Formula & Symmetry & System & Functional & Remark & Result & lab value \\
\hline
Pt2Te2SeS & Pm & - & r2SCAN meta-GGA & - & calculated energy gap 0.00 eV & - \\
Ta$_3$AlC$_2$ MAX phase & - & - & DFT (PBEsol) & - & a-axis lattice constant 3.073 angstrom; cell length c 19.13 angstrom; ρ 12.61 g/cm^3; average nearest-neighbour interatomic distance 2.290 angstrom & a = 3.09, c = 19.135 Å (293 K, diffraction), density 12.2 g/cm³ (theoretical density from lattice parameters) \\
GaS & P63mc & +2.25% shear strain between [1-100] and [11-20] & r2SCAN+rVV10 & - & average electron effective mass 0.48 mₑ & - \\
Nb2TaCo3 & Cm & - & PET-OMat-S (machine-learned potential) & - & bulk modulus K 186 GPa & - \\
AuCu$_2$AsSe$_3$S & Cm, No. 8 & uniaxially strained by +3% along [001], zero transverse strain & DFT (PBE) & - & calculated energy gap 0.00 eV & - \\
bismuth oxysulphide & I4/mmm, No. 139 & - & HSE06@PBE & - & calculated energy gap 1.52 eV & - \\
2H-aluminum monophosphide & - & (0001) in-plane biaxial strain of +2% & HSE06@PBE & - & calculated energy gap 2.50 eV & unstrained AlP (F-43m): band gap 2.45 eV (300 K, indirect) \\
titanium(IV) oxide(B) & - & - & HSE03 & - & calculated E$_g$ (direct) 4.246 eV & TiO2 (anatase, I41/amd): smallest direct gap 3.98 eV (experiment quoted from earlier work) \\
CoNi$_2$RhAl$_4$ & P4/mmm, No. 123 & - & DFT-LDA & doubtful: it includes the strain energy of another functional's geometry & energy per atom referenced to the Pmmm atomic arrangement 4.228 meV atom⁻¹ & - \\
B2 lithium chloride & - & - & r2SCAN+D4 & - & formation energy per atom -1.81 eV/atom & LiCl (Fm-3m): formation enthalpy -408 kJ/mol (298 K) \\
CaC$_6$ & Pm$\bar{3}$m, No. 221 & - & MACE-MPA-0 (machine-learned potential) & without LO-TO splitting & maximum zone-center phonon frequency (no LO-TO splitting) 1318 cm-1 & CaC6 (stage-1 graphite intercalation compound, R-3m): highest zone-centre phonon 1511 cm⁻¹ (Raman scattering) \\
HfSn3O8 & P-4m2 & - & mBJ & - & calculated energy gap 2.70 eV & - \\
hafnium chloronitride & - & ultrathin sheet & PET-OMAD-S (machine-learned potential) & - & mean 2D Young's modulus 125.1 N/m & - \\
NbMoS$_4$ & - & ultrathin sheet, uniaxially strained in-plane by +3%, normal to a shortest lattice vector & DFT (PBEsol) & - & near-Fermi-level density of states (DOS, window half-width ≈ 0.2 eV) 0.471 states/eV per atom; elastic strain energy 9.025 meV atom⁻¹; in-plane uniaxial stress (+ tensile, − compressive) 3.281 N/m & - \\
rhombohedral perovskite lanthanum manganese oxide & - & - & WC & - & magnetization M 0.80 Bohr magnetons per atom & - \\
Co$_2$SSb$_2$O & Pm, No. 6 & (010) in-plane biaxial strain of -1.5% & DFT (PBE) & - & mean atomic volume 15.7 Å³ per atom & - \\